VPt₃(111) slab in Pm3̄m, no. 221, 4.5 Å thick by DFT-PBE (remark: doubtful: it includes the strain energy of another functional's geometry) → surface energy 1.75 J m-2
rocksalt ZrN in Fm3̄m, no. 225 by DFT-PBE → atomic volume 12.1 Å³/atom; vs experiment: volume 11.99 Å³/atom (diffraction)
GaAlO₃ in R32, no. 155, point defect Ce_Al, substituted fraction x = 1/8 by DFT-PBE → lattice parameter a 5.041 Å, unit cell dimension c 13.46 Å, average distance from the dopant site to its 6 nearest neighbors 2.331 Å, atomic volume change ΔΩ/Ω0 4.814 %
SnSi4 in C2 by AM05 (remark: doubtful: it includes the strain energy of another functional's geometry) → ΔHf 0.07 eV/atom